First-principles data

At the revTPSS level, alpha-Mg (pressurized to 3 GPa) shows a mean atomic volume of 21 Å³/atom. Experiment gives Mg (P63/mmc) at ambient pressure a volume of 23.24 Å³/atom (diffraction). At the PBEsol level, the lanthanum mercury indium carbide La6HgInC2 in P4/mmm, no. 123 shows a mean atomic volume of 27 Å³/atom.